According to B3LYP, rutile CrO₂ has a lattice constant a of 4.412 angstrom and a length of lattice vector c of 2.941 angstrom. As measured, CrO2 (P42/mnm) has a = 4.422, c = 2.918 Å (tetragonal).

At the r2SCAN0 level, WB4 (P63/mmc) shows a lattice constant a of 2.938 angstrom and a length of lattice vector c of 10.900 angstrom.

At the GGA-PBEsol level, CoB (Pnma) shows a cell volume per atom of 7.5 A^3/atom. As measured, it has a volume of 7.86 Å³/atom (diffraction).

At the BEEF-vdW level, gray As (remark: it relaxed far from the starting structure) shows a cell volume per atom of 31.1 A^3/atom. When it is measured, the volume is 21.53 Å³/atom (diffraction).

According to HSEsol, V₄KO₁₀ (Cmcm) has a lattice constant a of 3.610 angstrom, a lattice constant b of 11.411 angstrom and a length of lattice vector c of 18.782 angstrom. In the lab, V4KO10 (Cmcm) shows a = 3.678, b = 11.612, c = 18.633 Å (diffraction, on the paper's own axes).

According to HSE, TbB₄ (P4/mbm) has a polycrystalline shear modulus G of 155 GPa, an E_iso of 365 GPa, a Poisson coefficient ν in the isotropic approximation of 0.176, an elastic tensor component C11 of 474 GPa, an elastic tensor component C12 of 76.9 GPa and an elastic tensor component C13 of 32.3 GPa.

At the revPBE level, tetragonal LaOCl (P4/nmm) shows a cell volume per atom of 20.6 A^3/atom. In the lab, LaOCl (P4/nmm) shows a volume of 19.46 Å³/atom (diffraction).

According to B3LYP, L12 Al₃Sc has a cell volume per atom of 17.5 A^3/atom.